{"formula": "Ga3AlP2Sb2", "sg": "No. 38", "case": "neutral P vacancy (next to 4 Ga), 32-site supercell", "xc": "AM05", "computed gap between filled and empty levels [eV]": 0.000}
{"formula": "RbPt2S3", "sg": "R-3m", "case": "Ag substituting for Pt (6-fold site), 1 in 8", "xc": "hybrid DFT (HSE06)", "remark": "doubtful: a missing or small moment may come from starting with too little spin, or none", "computed gap between filled and empty levels [eV]": 0.000}
{"formula": "silver carbonate", "sg": "No. 11", "case": "Ni incorporated on the C sublattice, sublattice concentration 1/6", "xc": "hybrid DFT (HSE06)", "computed gap between filled and empty levels [eV]": 0.187, "largest spin moment on one atom [μB]": 1.993}
{"formula": "HfSnS3Se", "sg": "No. 156", "case": "Sb incorporated on the S sublattice (site 4 of 6), sublattice concentration 1/18", "xc": "rVV10", "remark": "doubtful: the moment doesn't fit the electron count, so bands are partly filled on this k-mesh", "computed gap between filled and empty levels [eV]": 0.000}
{"formula": "Cd4Hg3S5Se2", "sg": "No. 8", "case": "I incorporated on the Se sublattice (next to 3 Cd and 1 Hg), sublattice concentration 1/6", "xc": "optB88-vdW", "computed gap between filled and empty levels [eV]": 0.000}
{"formula": "hexagonal gallium telluride", "case": "In incorporated on the Te sublattice, sublattice concentration 1/16", "xc": "HSE06+D3(BJ)", "computed gap between filled and empty levels [eV]": 0.000, "computed widest gap near the Fermi level [eV]": 0.334, "experimental value": "GaTe (P63/mmc): smallest direct gap 1.45 eV (film, optical transmission)"}
{"formula": "In4Al4As5Sb3", "sg": "Cm", "case": "neutral Sb-on-In antisite (site 3 of 4), 32-atom cell", "xc": "hybrid DFT (HSE06)", "computed gap between filled and empty levels [eV]": 0.000}
{"formula": "CdZnSeTe", "sg": "No. 160", "xc": "DFT-PBEsol", "computed gap between filled and empty levels [eV]": 0.000}